Simulation summary

| compound | symmetry | case | method | remark | theoretical band gap [eV] | experiment |
|---|---|---|---|---|---|---|
| Li2InPb | Fm-3m | +3% biaxial strain in the (001) plane | DFT (PBE) | - | 0.00 | - |
| Nd₂NiO₄ | I4/mmm | - | r2SCAN meta-GGA | not the ground state | 0.00 | - |
| HfTa₂ZrSi₄ | Pmm2 | +3% biaxial strain in the (001) plane | DFT (PBE) | - | 0.00 | - |
| Ge₃HfO₈ | C2/m | - | r2SCAN meta-GGA | - | 2.73 | - |
| RbLiTa2O6 | R32 | on the lattice of KLiTa2O6 | HSE06@PBE | - | 4.26 | - |
| CuAgAl₂Se₄ | I-4 | +1% biaxial strain in the (001) plane | r2SCAN meta-GGA | - | 1.44 | - |
| argutite (GeO₂) | - | - | WC | - | 1.46 | optical gap 5.35 eV (rutile, direct-allowed transition) |
| LaAgO₂ | P6₃/mmc | at 20 GPa | GW (G0W0 from PBE) | - | 4.25 | - |
| Al2InGa3As6 | P31m | +1.6% biaxial strain in the (0001) plane | PBE+D3(BJ) | - | 0.31 | - |
| γ-CuI | - | at 8 GPa | PBEsol+U | - | 2.01 | CuI (sphalerite, F-43m) at ambient pressure: band gap 3.06 eV (298 K) |
| YSc₅N₆ | P-3m1 | - | HSE06 hybrid DFT | - | 0.89 | - |
| TiGe | F-43m | on the lattice of SnGe | HSE06 hybrid DFT | - | 0.89 | - |
| Zn₂SSe | P3m1 | - | PBE0@PBE | - | 3.14 | - |
| Hf2TaNbC4 | C2/m | -1.5% biaxial strain in the (001) plane | BLYP | - | 0.00 | - |
| Sn₄S₅Te₃ | Cm | +1.5% biaxial strain in the (100) plane | DFT-LDA | - | 0.00 | - |
| Cu₂GaAlO₄ | P-3m1 | - | GW (G0W0 from PBE) | - | 2.33 | CuAl0.5Ga0.5O2 (alloy, R-3m): band gap 2.84 eV (optical absorption) |